MACE-MPA-0 (machine-learned potential) run on Ni2GaAs (Pmn21) finished: average volume per atom = 13.9 Å³/atom
PBE+U run on Ba2CoSO6 (C2) finished: average volume per atom = 12.8 Å³/atom
PET-OMat-S (machine-learned potential) run on NiTaNbMo3 intermetallic (Cmm2) finished: average volume per atom = 15.7 Å³/atom
GGA-PBE run on NbN (Fm-3m) finished: average volume per atom = 10.8 Å³/atom; vs experimental value: volume 10.57 Å³/atom (diffraction)
GGA-PBE run on tin tungsten oxide (SnWO5) (Pmn21) finished: average volume per atom = 14.5 Å³/atom
PET-OMat-S (machine-learned potential) run on cobalt ruthenium nickel germanide (CoRuNi2Ge4) (Pm) finished: average volume per atom = 13.9 Å³/atom
MACE-MPA-0 (machine-learned potential) run on 2H-silver nickelate (P63/mmc) finished: average volume per atom = 11.9 Å³/atom; vs experimental value: AgNiO2 (R-3m): volume 11.45 Å³/atom (diffraction)
GGA-PBE run on nickel monosulfide (Cmc21) finished: average volume per atom = 16.1 Å³/atom; vs experimental value: NiS (R3m): volume 14.02 Å³/atom (diffraction)
PBE+D3(BJ) run on ordered In0.5Ga0.5Se (P-6m2) finished: average volume per atom = 26.9 Å³/atom
PET-MAD-S 1.6 (machine-learned potential) run on In3AlP4 (Pmmm) finished: average volume per atom = 20.4 Å³/atom
LDA run on HfZrO4 (Cmmm) finished: average volume per atom = 12.2 Å³/atom
PET-OMat-S+D3(BJ) (machine-learned potential) run on SnPt2S6 (P-3m1), -2% biaxial strain in the (0001) plane finished: average volume per atom = 18.7 Å³/atom